DFT results

formula; symmetry; system; functional; theoretical smallest direct gap [eV]; experiment
ferroelectric orthorhombic hafnium dioxide; -; (100)-oriented surface, 5.2-Å-thick slab; HSE06@PBE; 5.845; bulk HfO2 (phase not stated): smallest direct gap = 5.9 eV
Sn2S3Se; Cm, No. 8; atomically thin sheet, 4 monolayers; PBE+D3; 0.755; -
Rb2CaH4; -; (001) film, about 15 Å thick, with Cl for the outermost H; hybrid DFT (HSE06); 5.038; -
2H-cadmium diiodide; -; atomically thin sheet, layer number N = 1; HSE06@PBE; 3.549; CdI2 (P63mc): smallest direct gap = 3.8 eV (at an unstated temperature, by optical reflectivity, on a single crystal)
WMoTe4; Pmma; -; GLLB-SC; 1.222; -
magnesium hafnium oxide MgHf2O5; Cmcm, No. 63; (001)-oriented surface, 5.2-Å-thick slab; HSE06@PBE; 5.229; -
wurtzite indium monoarsenide; -; (10-10)-oriented surface, 14.9-Å-thick slab; PBE+D3(BJ); 0.445; InAs (wurtzite, P63mc): band gap = 0.48 eV (nanostructure, 10 K, polarized photocurrent spectroscopy)
In3Ga2P3As2; R3m, No. 160; (11-20)-oriented surface, 8.2-Å-thick slab; DFT-PBEsol; 1.284; -
BaSrF2I2; P21/m, No. 11; (010)-oriented surface, 6.8-Å-thick slab; HSE06@PBE; 4.963; -
SnSi5C6; P31m, No. 157; (10-10)-oriented surface, 14.3-Å-thick slab; DFT (LDA); 2.122; -
AlAs; -; (110) film, about 12 Å thick, with Sb for the outermost As; HSE06@PBE; 1.636; -
1T-hafnium(IV) sulfide; -; atomically thin sheet, layer number N = 1; LDA (VWN); 1.889; -
Al3As2Sb; P3m1, No. 156; -; HSE06@PBE; 1.386; -
Pb2SeTe; P4mm, No. 99; -; HSE06@PBE; 0.683; PbSe0.5Te0.5 (alloy, Fm-3m): band gap = 0.3 eV (300 K, optical gap)
GeSi3; P2/m, No. 10; (001)-oriented surface, H-passivated thin film, t = 13.5 Å; HSE06@PBE; 1.333; -
wurtzite CdS; P63mc; -; DFT (r2SCAN); 1.681; band gap = 2.4 eV (295 K)
B2AsSb; R3m, No. 160; (11-20)-oriented surface, 7.2-Å-thick slab; HSE06@PBE; 1.598; -
Mg3SSeTe; P3m1, No. 156; -; PBE0@PBE; 2.895; -
GeSiO4; I41md, No. 109; (110)-oriented surface, 6.5-Å-thick slab; PBE+D3; 2.954; -
beta-cristobalite silicon(IV) oxide; I-42d, No. 122; -; PBE0@PBE; 8.306; SiO2 (P42/mnm): optical gap = 8.75 eV (single crystal, 290 K, optical absorption threshold)
tin platinum sulfide SnPtS4; C2/m, No. 12; atomically thin sheet, 2 monolayers; GLLB-SC; 1.939; -
Pb2SSe; P4/mmm; (110) surface, 6.0 Å film; HSE06@PBE; 2.075; bulk PbS0.5Se0.5 (alloy, Fm-3m): band gap = 0.33 eV (300 K)
indium(II) telluride (InTe); P-6m2, No. 187; atomically thin sheet, layer number N = 1; GLLB-SC; 2.694; InTe (P63/mmc): band gap = 1.8 eV (film, 2 layers, scanning tunnelling spectroscopy)
InGaP2; P3m1; (11-20) surface, 6.0 Å film; HSE06@PBE; 2.108; bulk InGaP2 (alloy, F-43m): band gap = 1.9 eV (295 K)